{"compound": "YHf2Ta", "space_group": "Pmm2", "system": "-1.6% isotropic strain within the (001) plane", "method": "PET-OMat-S (machine-learned potential)", "volume [Å³/atom]": 22.8}
{"compound": "copper gallium sulfide (CuGaS2)", "space_group": "Fdd2", "method": "WC", "volume [Å³/atom]": 18.6, "observed": "CuGaS2 (I-42d): volume = 18.72 Å³/atom (diffraction)"}
{"compound": "Li3RuC4", "space_group": "Immm", "method": "r2SCAN meta-GGA", "volume [Å³/atom]": 10.5}
{"compound": "In2Ga2SeTe3", "space_group": "Fmm2", "system": "+3% isotropic strain within the (100) plane", "method": "RPBE", "volume [Å³/atom]": 34.5}
{"compound": "Mo4Se3Te5", "space_group": "Pm", "method": "rev-vdW-DF2", "volume [Å³/atom]": 23.5}
{"compound": "Cu2AgAl", "space_group": "Fm-3m", "method": "MACE-MPA-0 (machine-learned potential)", "volume [Å³/atom]": 14.1}
{"compound": "cubic perovskite AlBiO3", "space_group": "Pm-3m", "method": "GGA-PBE", "volume [Å³/atom]": 10.9}
{"compound": "TaNb3P4", "space_group": "Pm", "system": "[001] axis strained uniaxially by +1%", "method": "PET-OMAD-S (machine-learned potential)", "volume [Å³/atom]": 16.5}